HSE06@PBE run on 2H-WSe2 finished: calculated bandgap energy = 1.39 eV [measured: band gap = 1.2 eV (2H, bulk, indirect)]
optB88-vdW run on Si5C3 (Cm, no. 8), +0.75% shear strain between [001] and [010] finished: calculated bandgap energy = 0.00 eV
GGA-PBEsol run on zinc-blende GaSb (F-43m, no. 216), -2% biaxial strain in the (001) plane (remark: doubtful: the gap is so narrow that the bands may be crossed or inverted) finished: calculated bandgap energy = 0.14 eV [measured: unstrained GaSb (zinc blende, F-43m): band gap = 0.73 eV (300 K, direct)]
DFT-LDA run on γ-ZnCl2 finished: calculated bandgap energy = 3.46 eV
HSE06@PBE run on ordered Mg0.5Zn0.5O (R-3m, no. 166) finished: calculated bandgap energy = 4.18 eV [measured: Mg0.5Zn0.5O (alloy): band gap = 4.5 eV (film, metastable solid solution)]
WC run on MgZn5Se3Te3 (P3m1, no. 156) finished: calculated bandgap energy = 0.62 eV
HSE06@PBE run on GeSi5 (Pm) finished: calculated bandgap energy = 1.02 eV
GGA-PBEsol run on CdBeSSe (R3m) finished: calculated bandgap energy = 1.06 eV
DFT-LDA run on Ga2AlN3 (P3m1) finished: calculated bandgap energy = 2.47 eV [measured: Ga2AlN3 (alloy, P63mc): band gap = 4.09 eV (film, photoluminescence peak)]
HSE run on PbTiBr6, 2D sheet, +3.2% uniaxial strain along a shortest lattice vector finished: calculated bandgap energy = 2.37 eV
GGA-PBE run on Ge5SiN8 (I-4), +3% biaxial strain in the (001) plane finished: calculated bandgap energy = 1.56 eV
r2SCAN0 run on rutile-type CoF2 finished: calculated bandgap energy = 6.54 eV